We ran DFT (PBE) on Rb replacing K in hexagonal Au5K in P6/mmm (1 in 6) and found that its unit-cell parameter a is 5.832 Å, its c-axis length is 4.515 Å, its average distance from the dopant site to its 18 nearest neighbors is 3.597 Å and its relative change in mean atomic volume is 0.484 %.
We ran DFT (PBE) on cubic Mo4GaS8 and found that its unit-cell parameter a is 9.814 Å, its density is 4.989 g cm⁻³, its mean nearest-neighbor separation is 2.336 Å and its minimum atomic pair distance r_min is 2.312 Å. As measured, Mo4GaS8 (F-43m) has a = 9.73 Å (single crystal, X-ray diffraction).
When GdCuAl3 in I4mm, tetragonal is calculated with DFT (PBEsol), the unit-cell parameter a is 4.131 Å, the c-axis length is 10.56 Å, the density is 5.562 g cm⁻³, the mean nearest-neighbor separation is 2.514 Å and the minimum atomic pair distance r_min is 2.326 Å. Experimentally, it has a = 4.141, c = 10.623 Å (single crystal, single-crystal X-ray diffraction).
When Bi substituting for Mo in TaMoS4 in P-6m2 (1 in 4) is calculated with PBE+D3(BJ), the unit-cell parameter a is 3.327 Å, the c-axis length is 11.88 Å, the average distance from the dopant site to its 6 nearest neighbors is 2.648 Å and the relative change in mean atomic volume is 5.261 %.
We ran DFT (r2SCAN) on TaNbMo2P4 in Amm2, orthorhombic and found that its unit-cell parameter a is 3.277 Å, its b is 6.490 Å and its c-axis length is 11.39 Å.
When In3Ga4AlAs8 in Pm, monoclinic is calculated with DFT (PBE), the unit-cell parameter a is 5.893 Å, the b is 4.177 Å and the c-axis length is 16.80 Å.
When barium replacing strontium (BaSr) in SrIn2P2 in P63/mmc, hexagonal (1 in every 6 substituted) is calculated with DFT (PBE), the unit-cell parameter a is 4.160 Å, the c-axis length is 18.09 Å, the average distance from the dopant site to its 6 nearest neighbors is 3.165 Å and the relative change in mean atomic volume is 1.203 %.
When YScInN3 in C2/m, monoclinic is calculated with DFT (r2SCAN), the unit-cell parameter a is 11.08 Å, the b is 3.340 Å, the c-axis length is 9.323 Å and the β (conventional cell) is 115.5 degrees.
When nitrogen replacing oxygen (NO) (site 5 of 6) in ordered Hf0.25Zr0.75O2 in Pmm2, orthorhombic (1 in every 16 substituted) is calculated with DFT (PBEsol), the unit-cell parameter a is 3.617 Å, the b is 7.175 Å, the c-axis length is 5.125 Å, the average distance from the dopant site to its 2 nearest neighbors is 2.080 Å and the relative change in mean atomic volume is 0.595 %.
When FeCoB2 in I-4m2, tetragonal is calculated with DFT (PBEsol), the unit-cell parameter a is 2.909 Å, the c-axis length is 14.56 Å, the density is 7.354 g cm⁻³, the mean nearest-neighbor separation is 1.941 Å and the minimum atomic pair distance r_min is 1.795 Å.
When P substituting for N (3-fold site) in Al2InN3 in Cmc21 (1 in 18) is calculated with DFT (PBE), the unit-cell parameter a is 9.913 Å, the b is 5.732 Å, the c-axis length is 5.339 Å, the average distance from the dopant site to its 3 nearest neighbors is 2.239 Å and the relative change in mean atomic volume is 3.901 %.
We ran PBE+D3(BJ) on bromine replacing selenium (BrSe) (2-fold site) in diantimony triselenide in Pnma, orthorhombic (1 in every 24 substituted) and found that its unit-cell parameter a is 11.62 Å, its b is 4.029 Å, its c-axis length is 11.33 Å, its average distance from the dopant site to its 2 nearest neighbors is 2.924 Å and its relative change in mean atomic volume is 0.779 %.